Computed values

Task: estimate the PBE+D3(BJ) result for WMoAs2I2 (Pm, #6).
Answer: calculated bandgap energy 0.0 eV

Q: What does HSE06@PBE give for a (10-10) slab of lithium chloride (LiCl) (about 14 Å thick, with Br for the outermost Cl)?
A: The calculated bandgap energy is 5.9 eV.

Task: estimate the HSE06@PBE result for Y2TaNbO8 (C2).
Answer: calculated bandgap energy 5.7 eV

Task: estimate the PW91 result for a nanosheet of 2H-tantalum disulfide (4 layers).
Answer: calculated bandgap energy 0.0 eV

Task: estimate the HSE06 result for a (100) slab of cadmium zinc telluride CdZn4Te5 (I-4m2, #119) (8.9 Å film).
Answer: calculated bandgap energy 2.4 eV

Task: estimate the WC result for a (001) slab of zirconium nickel arsenide ZrNi4As2 (P4_2/mnm, #136) (3.7 Å film).
Answer: calculated bandgap energy 0.0 eV

Task: estimate the LAK result for a (11-20) slab of aluminum antimonide (AlSb) (about 11 Å thick, with As for the outermost Sb).
Answer: calculated bandgap energy 1.7 eV

Q: What does r²SCAN give for Pb4Se3Te (C2/m, #12)?
A: The calculated bandgap energy is 0.7 eV.

Experimentally, SiO2 (quartz, P3121) has a band gap of 9.0 eV (approximate).
Q: What does PBE give for SiO2 (Pna21)?
A: The calculated bandgap energy is 5.6 eV.

Task: estimate the r²SCAN result for HfZrBr7Cl (P1, #1).
Answer: calculated bandgap energy 3.1 eV

Task: estimate the PBE+D3(BJ) result for a nanosheet of AuBiAsCl (R3m, #160) (3 layers).
Answer: calculated bandgap energy 0.0 eV

Q: What does PBE give for a (110) slab of hafnium zirconium nitride HfZrN2 (P4/mmm, #123) (6.8 Å film)?
A: The calculated bandgap energy is 0.0 eV.

Q: What does LDA give for a (110) slab of magnesium cadmium telluride MgCdTe2 (I-42d, #122) (11.4 Å film)?
A: The calculated bandgap energy is 1.8 eV.

Task: estimate the HSE06@PBE result for thortveitite-type yttrium pyrosilicate.
Answer: calculated bandgap energy 6.6 eV

Task: estimate the PBEsol result for In2GaAs2Sb(100) surface (Imm2, #44) (8.8 Å film).
Answer: calculated bandgap energy 0.8 eV

Q: What does PBEsol give for the (001) surface of rock-salt MgS (Fm-3m) (7.8 Å film)?
A: The calculated bandgap energy is 2.7 eV.

Q: What does PW91 give for a (001) slab of nickel hydride (NiH) (Fm-3m, #225) (9.3 Å film)?
A: The calculated bandgap energy is 0.0 eV.

Q: What does HSE06 give for Cd5S3SeTe (R3m, #160)?
A: The calculated bandgap energy is 0.7 eV.

Q: What does LDA give for Al3P2As(100) surface (Pmn2_1, #31) (5.9 Å film)?
A: The calculated bandgap energy is 0.3 eV.

As measured, bulk Ge2SSe (alloy, Pnma) has a band gap of 1.38 eV (polarised absorption and photoreflectance).
Task: estimate the HSE06@PBE result for a sheet of Ge2SSe (Pmc21) (1 layer).
Answer: calculated bandgap energy 2.0 eV

Measurements on CuCrS2 (R3m) find a band gap of 0.83 eV (nanostructure, UV-vis-NIR absorption).
Q: What does PBE give for CuCrS2 (R3m)?
A: The calculated bandgap energy is 0.4 eV.

Q: What does HSE06 give for the lanthanum scandium yttrium oxide LaScY2O6 (R3, #146)?
A: The calculated bandgap energy is 5.8 eV.

As measured, bulk MgSe (zinc blende, F-43m) has a band gap of 4.05 eV (300 K).
Q: What does HSE06@PBE give for the (11-20) surface of wurtzite MgSe (P63mc) (10.5 Å film)?
A: The calculated bandgap energy is 3.7 eV.

Q: What does SCAN give for BaSrHfPbO6 (Pmmm, #47)?
A: The calculated bandgap energy is 2.2 eV.